First-principles data

- monoclinic Al$_{2}$Si$_{2}$O$_{7}$ (#15): PBE theoretical band gap 5.28 eV
- zinc-blende CuCl, (110) facet, film 9.4 angstroms in thickness: PBE theoretical band gap 1.06 eV [lab value: bulk CuCl (F-43m): band gap = 3.31 eV]
- monoclinic ZrTiO$_{4}$ (#13): PBEsol theoretical band gap 2.77 eV [lab value: ZrTiO4 (alloy, Pbcn): band gap = 3.65 eV (diffuse reflectance at room temperature)]
- MgZnO2 (R-3m): PBEsol theoretical band gap 2.58 eV [lab value: Mg0.5Zn0.5O (alloy): band gap = 4.5 eV (film, metastable solid solution)]